C6H12BO4N2Br (P1): theory against experiment

Volume
- lab: 10.85 Å³/atom (293 K, diffraction)
- calculated, r2SCAN+rVV10: 10.17 Å³/atom